Calculated properties

## SnSi5C4Ge2 in P3m1, +0.5% biaxial strain in the (10-10) plane
LDA results
D(E) averaged from about 0.4 eV below to about 0.4 eV above E_F: 0.159 states/eV per atom

## GeSi5 in P3m1
HSE results
calculated minimum direct band gap: 2.171 eV

## Fe7PtPd6 in P4/mmm, +1.5% equibiaxial strain in (001), other strain components zero
GGA-PBEsol results
D(E) averaged from about 0.4 eV below to about 0.4 eV above E_F: 0.786 states/eV per atom
spin polarisation in the vicinity of the Fermi level: -61.02 %
largest single-site spin moment (m_max): 2.948 μ_B
mean biaxial stress (tension positive): 6.117 GPa

## HfVO4 in I-4m2, antiferromagnetic order between adjacent (110) planes
GGA-PBEsol results
magnetic moment per atom: 0.00 Bohr magnetons per atom

## SnPtSe4 in P-3m1, +1.5% biaxial strain in the (0001) plane, other dimensions held
rVV10 results
D(E) averaged from about 0.2 eV below to about 0.2 eV above E_F: 0.204 states/eV per atom
ΔE vs. the undeformed cell: 5.257 meV atom⁻¹
mean biaxial stress (tension positive): 2.262 GPa

## ZrNbF6 in Fm-3m
GGA-PBE results
formation energy from the elements: -2.98 eV/atom

## 3R-MoSSe
r2SCAN+D3(BJ) results
remark: doubtful
lattice constant a: 3.237 Å
unit-cell edge length c: 18.94 Å

## CoNi in R-3m
LDA results
magnetic moment per atom: 1.11 Bohr magnetons per atom
expt.: CoNi (alloy, Fm-3m): saturation moment per atom 1.235 μB (magnetic induction)

## Ta2NbCN2 in Pm, uniaxially strained by +2.25% along [010]
r²SCAN results
cell volume per atom: 11.9 Å³/atom

## HfZr3N4 in Cmmm
SevenNet-0 (machine-learned potential) results
lowest Γ-point phonon frequency excluding acoustic modes (imaginary reported as negative): 81.48 1/cm

## Ge3Si8C in Cm, uniaxially strained by -1.5% along [100]
r²SCAN results
calculated E_gap: 0.00 eV

## TaMo5N6 in P3m1
r²SCAN results
cell volume per atom: 12.1 Å³/atom

## Ge9Si2C5 in Pm
GGA-PBEsol results
D(E) averaged from about 0.4 eV below to about 0.4 eV above E_F: 0.279 states/eV per atom

## SiGe in Pm
GFN1-xTB (tight binding) results
G_VRH: 38.10 GPa
E_VRH: 98.07 GPa
VRH Poisson's ratio: 0.287
H_V (empirical estimate): 5.754 GPa
longitudinal acoustic velocity (polycrystalline average): 5.938 km s⁻¹

## SnPbSi14 in P-42m
PET-OMat-S (machine-learned potential) results
G_VRH: 47.31 GPa
E_VRH: 117.5 GPa
elastic tensor component C11: 122.3 GPa
elastic tensor component C12: 52.30 GPa
elastic tensor component C13: 52.85 GPa
elastic tensor component C33: 123.0 GPa

## YGaAl2N4 in P-42m, using the ScGaAl2N4 cell parameters
PET-OMat-S (machine-learned potential) results
lowest Γ-point phonon frequency excluding acoustic modes (imaginary reported as negative): 151.3 1/cm

## HfSnSi2O8 in I-4m2
SevenNet-0 (machine-learned potential) results
G_VRH: 91.30 GPa
E_VRH: 238.1 GPa
elastic tensor component C11: 359.3 GPa
elastic tensor component C12: 64.87 GPa
elastic tensor component C13: 142.2 GPa
elastic tensor component C33: 438.0 GPa

## Ni2H in R-3m, FM
GGA-PBE results
calculated E_gap: 0.00 eV

## MnSbSe2I in C2/m, antiferromagnetic order between adjacent (001) planes
WC results
largest single-site spin moment (m_max): 4.155 μ_B

## DyRh3C in Pm-3m
GGA-PBEsol results
cell volume per atom: 14.0 Å³/atom

## GeBi2In2S7 in P-3m1
LDA results
remark: doubtful: it includes the strain energy of another functional's geometry
formation energy from the elements: -0.50 eV/atom

## AsSbSTe2, sheet
PBE0@PBE results
calculated minimum direct band gap: 1.861 eV

## rock salt niobium(IV) carbide in Fm-3m, using the NbN cell parameters
GGA-PBE results
elastic tensor component C44: 176.6 GPa
VRH Poisson's ratio: 0.240
longitudinal acoustic velocity (polycrystalline average): 9.044 km s⁻¹
shear sound speed (polycrystalline): 5.289 km s⁻¹
Debye temperature from elastic constants: 790.2 K
expt.: unstrained NbC (NaCl type, Fm-3m): Debye temperature 740 K (from elastic constants); unstrained NbC (cubic, Fm-3m): Poisson's ratio 0.22 (293 K); unstrained NbC (rock salt, Fm-3m): C44 150 GPa (single crystal)

## SnSi4 in R-3m, using the GeSi4 cell parameters
LDA results
D(E) averaged from about 0.2 eV below to about 0.2 eV above E_F: 0.183 states/eV per atom

## PdAu in R-3m, +3.6% equibiaxial strain in (10-10), other strain components zero
TPSS results
average Fermi velocity: 5.071 10⁵ m/s

## Ta5Al2C3 in R-3m, +2% (0001) biaxial strain
GGA-PBE results
strain perpendicular to the (0001) plane: -1.574 %

## Ag3Sn in Pm-3m, using the Pt3Sn cell parameters
GGA-PBEsol results
D(E) averaged from about 0.2 eV below to about 0.2 eV above E_F: 0.271 states/eV per atom
average Fermi velocity: 12.14 10⁵ m/s

## Mo2VReS8 in P-6m2, +2% equibiaxial strain in (0001), other strain components zero
PBE+D3(BJ) results
mean nearest-neighbor separation: 2.395 Å
minimum first-shell distance around S: 2.363 Å
first-shell S bond distance (max.): 2.418 Å

## ScSr2TaO6 in Pmm2
HSE results
calculated minimum direct band gap: 3.032 eV

## Ti2VS4Se2 in P3m1, -3% (0001) biaxial strain
LDA results
magnetic moment per atom: 0.00 Bohr magnetons per atom

## SnSiC2 in R3m
GGA-PBE results
formation energy from the elements: 0.61 eV/atom

## NiTi2As2O10 in P2_1/c
PBE+U results
lattice constant a: 7.616 Å
lattice parameter b: 7.656 Å
unit-cell edge length c: 7.579 Å
∠(a, c) of the conventional cell: 118.5 degrees